Simulation summary

According to PBE+D3(BJ), a 2D slab of 6H-CdI2 (P3m1, no. 156) (2-layer) has an ionization energy of 6.26 eV.

According to DFT (PBE), the (11-20) facet of TiAs (P6_3/mmc, no. 194) (d_slab = 9.0 Å) has a vacuum work function of 4.22 eV.

According to DFT (PBEsol), the (100) surface of Co6Pd (C2/m) (11.7 Å film) has a surface energy γ of 2.92 J/m².

According to PET-MAD-S 1.6 (machine-learned potential), HfSiC2 (R3m, no. 160) has an incompressibility of 158 GPa.

At the DFT (PBEsol) level, the (010) facet of ZrHfO4 (Pc, no. 7) (d_slab = 10.1 Å) shows an ionization energy of 7.10 eV.

At the DFT (PBE) level, the (001) facet of clinoenstatite-type MgGeO3 (d_slab = 10.3 Å) shows a mean nearest-neighbor separation of 1.807 angstrom, a slab thickness d between the centres of the outermost atoms of 9.094 angstrom and a minimum atomic pair distance r_min of 1.705 angstrom.

At the DFT (PBEsol) level, Si2N2O (Cmc2_1, no. 36) shows a cell parameter a of 8.931 angstrom, a lattice parameter b of 5.521 angstrom and a unit cell dimension c of 4.868 angstrom. As measured, it has a = 8.871, b = 5.491, c = 4.85 Å (diffraction, on the paper's own axes).

According to DFT (PBEsol), a 2D slab of Pt2Sn2S4Te3Se (remark: doubtful) has an ionization energy of 4.71 eV.

At the DFT (r2SCAN) level, neutral antisite Cd on the Zn sublattice (Cd_Zn) in ZnMgCd2S3Te (Pm, no. 6) (32-atom simulation cell) shows an average outward displacement of the defect's nearest neighbors of 0.165 angstrom and a largest host-atom relaxation distance of 0.175 angstrom.

At the rev-vdW-DF2 level, a Sb dopant on a Te site (Sb_Te) in PtTe (R-3m, no. 166) (1 of 14 replaced) shows a density of states within about 0.4 eV of the Fermi energy of 0.469 states/eV per atom.

According to DFT (PBE), the (001) facet of NiAsSe (P2_13, no. 198) (d_slab = 11.8 Å) has a vacuum work function of 4.84 eV.

At the DFT (PBEsol) level, AcOBr (P4/nmm, no. 129) shows a static relative permittivity of 13.5.

At the rSCAN level, AlGaAsSb (P3m1, no. 156) (remark: doubtful: it includes the strain energy of another functional's geometry) shows a formation energy from the elements of -0.32 eV per atom.

According to DFT (r2SCAN), a C dopant on a Si site (C_Si) (next to 1 Co, 6 Ni and 6 Si) in Ni3CoSi4 (R3, no. 146) (1 of 16 replaced) has a density of states within about 0.4 eV of the Fermi energy of 0.307 states/eV per atom.

According to DFT (PBE), a Sb dopant on a Sn site (Sb_Sn) (site 2 of 2) in Sn2ZnMgO6 (R3, no. 146) (1 of 8 replaced) (remark: doubtful) has a ΔE_sub of 1.41 eV.

According to DFT (PBEsol), the neutral In vacancy (V_In) in AuCu3-type In3Y (Pm-3m, no. 221) (supercell of 32 atoms, under indium-rich conditions) (remark: doubtful) has a defect formation enthalpy ΔH_f of 1.11 eV.